compound, space group, system, method, result, expt.
E-phase TiNiSi, -, -, DFT-r2SCAN, volumetric mass density 5.75 g/cm3; E_compound − E_competing phases -81 meV per atom; cohesive energy per atom 5.54 eV atom⁻¹; DOS(EF) 0.12 per eV per atom, -
FrBeHBr2, P212121, -, HSE06+D3, theoretical minimum direct band gap 5.94 eV; theoretical band gap with SOC 5.78 eV; volumetric mass density 4.76 g/cm3; E_compound − E_competing phases 34 meV per atom, -
CuMo3Se4, "P-1, triclinic", -, r2SCAN+rVV10, ΔHf -0.50 eV atom⁻¹, -
Ca2MgP2, P21/c, -, DFT-HSE06, theoretical minimum direct band gap 2.20 eV, -
Sr8LaRh, "R-3m, rhombohedral", -, DFT-r2SCAN, volumetric mass density 3.02 g/cm3; cohesive energy per atom 2.50 eV atom⁻¹, -
Li3Ni2Sc3O8, "F222, orthorhombic", -, r2SCAN+U, "maximum local moment m_max 1.68 Bohr magnetons; net magnetization 0.00 T; lowest energy among non-FM spin configurations, referenced to FM -39 meV per magnetic atom", -
FeCoIrAl, "P4mm, tetragonal", -, DFT-r2SCAN, theoretical VBM–CBM gap 0.00 eV, -
CsLa2I4Br, "I4/mcm, tetragonal", ISPIN = 1, r2SCAN+rVV10, volumetric mass density 5.43 g/cm3; cohesive energy per atom 3.82 eV atom⁻¹, -
W3B8, "Fmmm, orthorhombic", -, DFT-r2SCAN, net magnetization 0.00 μ_B/atom, -
Cs3LaI6, "P4_2/m, tetragonal", -, r2SCAN+rVV10, mean atomic volume 48.0 Å3/atom, -
potassium pyrosulphate, "Imm2, orthorhombic", -, DFT-HSE06, mean atomic volume 17.6 Å3/atom, K2S2O7 (C2/c): volume = 14.95 Å³/atom (diffraction)
KLi2AlF6, "P6_3mc, hexagonal", -, DFT-r2SCAN, ΔHf -3.44 eV atom⁻¹, -
PtSnBr6, "R3, rhombohedral", -, r2SCAN+rVV10, net magnetization 0.00 μ_B/atom, -
PbGd4O4Br, "P4_2/mmc, tetragonal", -, r2SCAN+rVV10, mean atomic volume 19.9 Å3/atom, -
Rb2CuInBr6, "Fm-3m, cubic", -, r2SCAN+rVV10, net magnetization 0.00 μ_B/atom, -
CuW3TeI5, "P-1, triclinic", -, r2SCAN+rVV10, ΔHf -0.14 eV atom⁻¹, -